Calculated properties

formula; symmetry; case; theory; result; experimental value
wurtzite boron nitride; -; at a pressure of 8 GPa; MS2; mean atomic volume 5.7 Å3/atom; BN (F-43m) at ambient pressure: volume = 5.91 Å³/atom (diffraction)
SnGe; R-3m; (0001)-plane biaxial strain: +3%; LDA; "density of electronic states g(E) within roughly 0.2 eV on either side of the Fermi level 0.154 states/eV per atom; mean magnitude of the group velocity on the Fermi surface 4.946 10⁵ m/s; strain energy per atom 16.14 meV per atom; average in-plane stress (tensile positive) 2.918 GPa"; -
In₃AlP₂As₂; Pmm2; -; r²SCAN; calculated energy gap 1.03 eV; -
platinum silicide (PtSi); Pmmn; at a pressure of 8 GPa; PBE; "cell parameter a 3.393 angstrom; cell length b 3.395 angstrom; unit cell dimension c 4.953 angstrom; crystal density 12.99 g/cc; mean nearest-neighbor separation 2.422 angstrom; ⟨d_NN⟩ (Pt site, 10-fold coordination) 2.692 angstrom"; PtSi (orthorhombic, Pnma) at ambient pressure: density = 12.4 g/cm³ (298 K)